Computed values

According to LDA, MgCo2 in Fd-3m (spins parallel) has a net magnetic moment μ of 0.9 μ_B/atom.
According to r2SCAN, FeAlO4 in I41md has a net magnetic moment μ of 0.0 μ_B/atom.
According to HSE06+D3(BJ), VNi2Te6 in #12 (1.5 GPa) has a net magnetic moment μ of 0.2 μ_B/atom.
According to PBEsol, CrRhPtPd in #99 (biaxial ε_∥ = -3%, (100) plane) has a net magnetic moment μ of 0.0 μ_B/atom.
At the PBEsol level, Fe5Zn in #65 shows a net magnetic moment μ of 1.9 μ_B/atom.
At the WC level, FeIr2Zn in #123 (+3% (001) biaxial strain, out-of-plane dimension fixed) shows a net magnetic moment μ of 0.0 μ_B/atom.
According to PBEsol, NbFeIrNi in Pmmm (-3% biaxial strain in the (001) plane) has a net magnetic moment μ of 0.3 μ_B/atom.
At the SOGGA level, Pt4CoNiCu8 in #10 shows a net magnetic moment μ of 0.1 μ_B/atom.
As measured, Fe0.75Co0.25 (alloy, Im-3m) has a saturation moment per atom of 2.45 μB (magnetization). According to N12, Fe3Co in Immm has a net magnetic moment μ of 2.3 μ_B/atom.
According to PBEsol, TbPtC2 in #38 (ε_[100] = -1%, uniaxial) has a net magnetic moment μ of 1.4 μ_B/atom.
According to LDA, KCoF3 in #123 has a net magnetic moment μ of 0.0 μ_B/atom.
Experiment gives CrCl3 (R-3) a saturation moment per atom of 0.75 μB (rhombohedral low-temperature phase, in a saturating field, 2 K, magnetization). At the HSE06 level, rhombohedral CrCl3 in #148 shows a net magnetic moment μ of 0.8 μ_B/atom.